Task: estimate the r2SCAN+D3(BJ) result for ZrS₃ [P2₁/m].
Answer: mean atomic volume 20.8 Å^3/atom

Q: What does MS0 give for RbKLiBi [P2₁/m]?
A: The mean atomic volume is 39.3 Å^3/atom.

Q: What does PET-MAD-S 1.6 (machine-learned potential) give for Sn₃Pb₅ [P-43m]?
A: The mean atomic volume is 39.0 Å^3/atom.

Measurements on CaGaN (P4/nmm) find a volume of 16.05 Å³/atom (diffraction).
Task: estimate the PET-OMAD-S (machine-learned potential) result for CaGaN [P4/nmm].
Answer: mean atomic volume 15.5 Å^3/atom

Q: What does PET-OMat-S (machine-learned potential) give for MnCo₃Ga₄ [P4/mmm] (+1% uniaxial strain along [001]) (remark: doubtful: it relaxed to a cell whose proportions differ from the given one's by over 8%)?
A: The mean atomic volume is 12.4 Å^3/atom.

Task: estimate the vdW-DF-C09 result for ZrTi₂Cu [P4/mmm].
Answer: mean atomic volume 16.6 Å^3/atom

Q: What does HSE06 give for Fe₃Se [Cmcm]?
A: The mean atomic volume is 15.2 Å^3/atom.

Task: estimate the HSE06 result for BaCaAs2 [P-6m2] (+1% uniaxial strain along [1-100]).
Answer: mean atomic volume 31.6 Å^3/atom

When CaMoO4 (I41/a) is measured, the volume is 12.99 Å³/atom (298 K, diffraction).
Task: estimate the r2SCAN result for CaMoO₄ [Cmcm].
Answer: mean atomic volume 14.7 Å^3/atom

Q: What does PET-OMat-S+D3(BJ) (machine-learned potential) give for CdIn₂GeAs₄ [I-42m]?
A: The mean atomic volume is 27.0 Å^3/atom.

Q: What does LDA give for VMnIn₂ [F-43m] (remark: doubtful)?
A: The mean atomic volume is 16.1 Å^3/atom.

Q: What does LDA give for Pd5Au [P4/mmm]?
A: The mean atomic volume is 14.5 Å^3/atom.

Q: What does SevenNet-0 (machine-learned potential) give for AgRuAu2 [I-4m2] (remark: doubtful: it relaxed to a cell whose proportions differ from the given one's by over 8%)?
A: The mean atomic volume is 17.3 Å^3/atom.

Q: What does GFN1-xTB (tight binding) give for WTiMoS₆ [P3m1] (remark: doubtful: it relaxed to a cell whose proportions differ from the given one's by over 8%)?
A: The mean atomic volume is 17.1 Å^3/atom.

In experiments on unstrained LaBr2 (P63/mmc), the volume is 33.71 Å³/atom (diffraction).
Q: What does rVV10 give for LaBr2 [R3m] (+1.2% biaxial strain in the (0001) plane)?
A: The mean atomic volume is 34.3 Å^3/atom.

Task: estimate the GAM result for Cu3Au-type Pt₃Cd (+0.8% biaxial strain in the (001) plane).
Answer: mean atomic volume 16.9 Å^3/atom

Task: estimate the vdW-DF3-opt1 result for Ca₂InGaN₂ [P4mm] (at 3 GPa).
Answer: mean atomic volume 16.1 Å^3/atom

Task: estimate the r2SCAN result for CsAlTe2 [I4/mcm].
Answer: mean atomic volume 38.0 Å^3/atom

Task: estimate the r2SCAN result for BeZn2OTe2 [P63mc].
Answer: mean atomic volume 21.0 Å^3/atom

Experimentally, BaO2 (I4/mmm) has a volume of 16.52 Å³/atom (diffraction).
Q: What does r2SCAN give for CaC2-type BaO₂?
A: The mean atomic volume is 16.6 Å^3/atom.

Task: estimate the rMS-RPBEl result for Sr₄SbCl₅ [Immm].
Answer: mean atomic volume 35.1 Å^3/atom

Task: estimate the HSE06+D3(BJ) result for Nb₂TiSnS₈ [P-1] (+3% uniaxial strain along [001]).
Answer: mean atomic volume 19.7 Å^3/atom

Q: What does MACE-MPA-0 (machine-learned potential) give for MgLa₂HfO₆ [C2/m]?
A: The mean atomic volume is 13.4 Å^3/atom.

Q: What does HSE06 give for WRu₃Si₄ [R3]?
A: The mean atomic volume is 13.2 Å^3/atom.

Task: estimate the PBEsol result for CaPd₂Ag₄ [I4/mmm].
Answer: mean atomic volume 18.0 Å^3/atom

Experimentally, unstrained Ba2SnO4 (I4/mmm) has a volume of 16.17 Å³/atom (diffraction).
Q: What does optB88-vdW give for Ruddlesden-Popper Ba₂SnO₄ (+1.6% biaxial strain in the (001) plane)?
A: The mean atomic volume is 17.6 Å^3/atom.

Task: estimate the GFN1-xTB (tight binding) result for WSi5C6 [P3m1].
Answer: mean atomic volume 11.7 Å^3/atom

Q: What does r2SCAN+rVV10 give for V₂AsC MAX phase?
A: The mean atomic volume is 11.7 Å^3/atom.

Q: What does PET-OMat-S (machine-learned potential) give for GaAl₄As₄P [I-4m2]?
A: The mean atomic volume is 23.0 Å^3/atom.

In experiments on MgSiO3 (Pbca), the volume is 10.39 Å³/atom (diffraction).
Task: estimate the AM05 result for high-pressure clinoenstatite (MgSiO₃) [C2/c].
Answer: mean atomic volume 10.2 Å^3/atom

Task: estimate the vdW-DF2 result for Na₂YInO₄ [P2/m].
Answer: mean atomic volume 14.0 Å^3/atom

Q: What does vdW-DF-cx give for BaAuZn₂ [R-3m]?
A: The mean atomic volume is 24.0 Å^3/atom.